How well do first-principles methods describe hexagonal close-packed Tb?

### Debye temperature
| source | value | notes |
|---|---|---|
| r²SCAN | 187 K | calculated |
| experiment | 173 K | from elastic constants, sound velocity |
| experiment | 175 K | calorimetric |
| experiment | 177 K | low-temperature limit (0 K) |
| experiment | 176 K | compiled low-temperature limit |

### C12
| source | value | notes |
|---|---|---|
| PBE | 19.5 GPa | calculated |
| revPBE | 18.4 GPa | calculated |
| BLYP | 20.3 GPa | calculated |
| PBE+D3 | 21.7 GPa | calculated |
| LDA | 22.2 GPa | calculated |
| BEEF-vdW | 22.4 GPa | calculated |
| r2SCAN+rVV10 | 27.4 GPa | calculated |
| r²SCAN | 25.9 GPa | calculated |
| PBEsol | 22 GPa | calculated |
| rVV10 | 23.5 GPa | calculated |
| MS2 | 20.5 GPa | calculated |
| vdW-DF-cx | 23.1 GPa | calculated |
| vdW-DF3-opt2 | 23.4 GPa | calculated |
| LAK | 26.6 GPa | calculated |
| experiment | 25 GPa | hexagonal, single crystal, 298 K |
| experiment | 24.98 GPa | α, close-packed hexagonal, single crystal, 300 K |

### Transverse speed of sound
| source | value | notes |
|---|---|---|
| r²SCAN | 1.81 km/s | calculated |
| experiment | 1.7 km/s | - |